First-principles data

Formula  Symmetry  System  experiment  Method  Remark  Result
GeCSi6  R3  -  -  LAK  -  density of states within about 0.4 eV of the Fermi energy 0.091 states/eV per atom
HfZr2CN2(010) surface  Immm  film thickness 9.2 Å  -  PBE  -  mean nearest-neighbour (NN) spacing 2.205 angstrom; z_max − z_min of the slab's atomic positions 7.010 angstrom; min. internuclear distance 2.119 angstrom
orthorhombic indium(II) sulfide(001) surface  -  film thickness 7.9 Å  -  PBEsol  -  ionisation energy 5.56 eV
Si4GeC3  P-43m  point defect Al_Si, site fraction 1/16  -  PBE  -  cell parameter a 4.707 angstrom; mean dopant–neighbour distance over the 4 closest atoms 2.148 angstrom; lattice volume change on a per-atom basis 0.511 %
Ga3Se2S  Cm  2D sheet, 2L  -  PBE+D3(BJ)  -  ionisation energy 5.61 eV
TiTaC2(110) surface  P4/mmm  film thickness 13.3 Å  -  r2SCAN  -  density of states within about 0.2 eV of the Fermi energy 0.291 states/eV per atom
sodium cuprate(III)  C2/m  (010) facet, film thickness 6.9 Å  -  PBE  -  mean nearest-neighbour (NN) spacing 1.863 angstrom; z_max − z_min of the slab's atomic positions 6.106 angstrom; min. internuclear distance 1.427 angstrom
TiTaAl4  Amm2  -  -  PET-OMat-S (machine-learned potential)  -  lowest zone-center optical phonon frequency (negative if imaginary) 161.1 1/cm
hexagonal ReB2  P63/mmc  Se substituting for B, 1 in 16  -  PBEsol  doubtful: it includes the strain energy of another functional's geometry  energy of substitution 4.93 eV
SbPbAsO6(11-20) surface  P312  film thickness 10.4 Å  -  PBEsol  -  E_vac − E_CBM 4.57 eV
RbMgBO3  P63/mmc  point defect Ge_B, site fraction 1/6  -  PBEsol+D3  -  calculated largest gap near EF 2.505 eV; calculated energy gap between occupied and unoccupied states 0.785 eV
hexagonal Na3P  P63/mmc  (0001) surface, 13.2 Å film  -  PBE  -  γ_surf 0.32 J/m²
CdCl2-type anhydrous magnesium chloride  -  point defect Se_Cl, 12.5% Se doping, +2% biaxial strain in the (0001) plane  -  PBE+D3(BJ)  -  total magnetic moment per cell 1 Bohr magnetons; maximum spin magnetic moment on a single atom 0.471 Bohr magnetons
rubidium graphite  P6/mmm  -  -  MACE-MPA-0 (machine-learned potential)  -  bulk elastic modulus 94 GPa
Sc2CuAg  Fm-3m  -  -  PET-OMat-S (machine-learned potential)  -  elastic-constant Debye temperature TD 273.6 K
TaWS3Se  P3m1  point defect As_Se, site fraction 1/4  -  PET-OMAD-S (machine-learned potential)  doubtful: it includes the strain energy of another functional's geometry  energy of substitution 1.14 eV
fluorite-type PtGa2  Fm-3m  Pb substituting for Pt, 1 in 8  -  r2SCAN  -  density of states within about 0.4 eV of the Fermi energy 0.351 states/eV per atom
yttrium orthoniobate  P21  neutral point defect V_O (site 1 of 4), 24 atoms per supercell, pure elements as reference  -  revPBE  doubtful: it includes the strain energy of another functional's geometry  formation enthalpy 5.12 eV
body-centered cubic titanium  -  -  -  optB88-vdW  -  density of states within about 0.4 eV of the Fermi energy 2.243 states/eV per atom
Ba3TiMoO8  R3m  -  -  PBE  -  atomic volume 17.7 Å³ per atom
Pt2In3Sn  R3m  point defect Ag_In (site 1 of 3), 16.7% Ag doping  -  PBE  -  cell parameter a 4.582 angstrom; cell parameter along the c axis 22.28 angstrom; mean dopant–neighbour distance over the 4 closest atoms 2.802 angstrom; lattice volume change on a per-atom basis -1.740 %
PdTa2Se5  Cmcm  -  -  r2SCAN+D3(BJ)  -  density of states within about 0.4 eV of the Fermi energy 0.182 states/eV per atom
ordered Hf6AsS9.5Se1.5  P1  distant dopant pair  -  MACE-MPA-0+D3(BJ) (machine-learned potential)  -  pair association energy (negative favors association) 0.027 eV
lead hafnium oxide(001) surface  Pnma  film thickness 5.8 Å  bulk PbHfO3 (perovskite, Pbam): band gap = 3.4 eV (optical measurement)  PBEsol  -  calculated Eg (direct) 3.567 eV
ordered MgTe0.25Se0.75(11-20) surface  R3m  film thickness 4.3 Å  -  SCAN  -  calculated Eg (direct) 3.501 eV
ordered Al0.5Ga0.5B5N5As  P1  -  -  r2SCAN+D3(BJ)  -  calculated VBM–CBM gap 0.00 eV
TaMoS2Se2  P3m1  -  -  PBE  doubtful  density of states within about 0.4 eV of the Fermi energy 0.352 states/eV per atom
Ge3C  R3m  -  -  PBE  -  density of states within about 0.4 eV of the Fermi energy 0.149 states/eV per atom
InAl2SbAs2(100) surface  Imm2  film thickness 6.3 Å  -  HSE06  -  ionisation energy 5.36 eV
α-trigermanium tetranitride  -  neutral point defect V_Ge (site 2 of 2), nitrogen-rich, 28 atoms/cell  -  PBEsol  doubtful: it includes the strain energy of another functional's geometry  formation enthalpy 9.24 eV
ordered Ni2Ge0.5Si0.5(010) surface  Pmn21  film thickness 5.0 Å  -  PBEsol  -  mean nearest-neighbour (NN) spacing 2.284 angstrom; z_max − z_min of the slab's atomic positions 4.253 angstrom; min. internuclear distance 2.189 angstrom
ordered Hf0.25Ti0.25Zr0.5O2  P1  -  -  PBEsol0  doubtful: it includes the strain energy of another functional's geometry  ΔH_mix relative to HfZrO4 (Pc) and TiZrO4 (Pc) 16.61 meV/atom